{"formula": "Ga2CO", "sg": "P3m1", "xc": "DFT-HSE06", "calculated E_gap [eV]": 0.00}
{"formula": "BiTaO4", "sg": "I41/amd", "case": "-2% uniaxial strain along [001]", "xc": "DFT-PBEsol", "lattice constant a [Å]": 7.502, "unit-cell parameter c [Å]": 6.628, "mass density [g/cc]": 8.083, "mean NN distance [Å]": 1.939, "shortest O nearest-neighbour distance [Å]": 1.852, "first-shell O bond distance (max.) [Å]": 1.852, "lab value": "unstrained BiTaO4 (phase not stated): density 9.149 g/cm³ (from XRD lattice parameters)"}
{"formula": "tetragonal TiBaO2S", "sg": "P4/mmm", "xc": "GW (G₀W₀@PBE)", "remark": "doubtful: the step to a band edge, which was taken from another method's bands, may not hold here", "calculated E_gap [eV]": 1.57}
{"formula": "tetragonal Sc2LiNaSe4", "sg": "P4/mmm", "xc": "PET-OMAD-S (machine-learned potential)", "elastic tensor component C44 [GPa]": 28.32}
{"formula": "calcite-type AlBO3", "sg": "R-3c", "xc": "CHGNet 0.3.0 (machine-learned potential)", "cell volume per atom [Å³/atom]": 8.1, "lab value": "volume 7.91 Å³/atom (diffraction)"}
{"formula": "Ga5P4As", "sg": "R3m", "case": "+3% shear strain between [0001] and [1-100]", "xc": "GFN1-xTB (tight binding)", "elastic strain energy [meV atom⁻¹]": 2.069, "shear stress σs [GPa]": 0.960}
{"formula": "tetragonal Ag2Na3", "sg": "P4/mmm", "xc": "CHGNet 0.3.0 (machine-learned potential)", "cell volume per atom [Å³/atom]": 25.8}
{"formula": "monoclinic NbTaSc2O8", "sg": "P2", "case": "ordered, space group P2, 50% unlike pairs", "xc": "DFT-r2SCAN", "cell volume per atom [Å³/atom]": 11.7}
{"formula": "In3AlSb2As2", "sg": "C2", "xc": "DFT-r2SCAN", "calculated E_gap [eV]": 0.49}
{"formula": "orthorhombic W2GeSiO8", "sg": "Cmm2", "xc": "SevenNet-l3i5 (machine-learned potential)", "minimum optical phonon frequency ω_min at the Γ point (imaginary modes negative) [cm-1]": 129.3}
{"formula": "cubic Cu2MgO4", "sg": "Fd-3m", "xc": "DFT-PBE", "remark": "doubtful", "ΔE relative to I41/a [meV atom⁻¹]": 77.65}
{"formula": "orthorhombic TaTiO4", "sg": "Pmn2_1", "xc": "vdW-DF", "DOS within ~0.4 eV of EF [states/eV per atom]": 0.474, "spin polarisation in the vicinity of the Fermi level [%]": 48.63, "maximum local spin moment [μ_B]": 0.546}
{"formula": "trigonal Al2V3Ti3C4", "sg": "P3m1", "xc": "PET-OMAD-S (machine-learned potential)", "bulk modulus K [GPa]": 171}
{"formula": "W3GaC", "sg": "Pm-3m", "case": "on the lattice of Mn3GaC", "xc": "DFT-PBE", "DOS within ~0.2 eV of EF [states/eV per atom]": 0.457}
{"formula": "BiSbSeTe2", "sg": "R3m", "case": "+2.4% uniaxial strain along [0001], other dimensions held", "xc": "DFT (LDA)", "elastic strain energy [meV atom⁻¹]": 2.323, "uniaxial stress (tension positive) [GPa]": 0.940}
{"formula": "cubic ZrHfSrBaO6", "sg": "F-43m", "case": "biaxially strained by +2% in the (001) plane, cell otherwise fixed", "xc": "DFT-r2SCAN", "mean NN distance [Å]": 2.266, "shortest Sr nearest-neighbour distance [Å]": 2.969, "first-shell Sr bond distance (max.) [Å]": 2.999}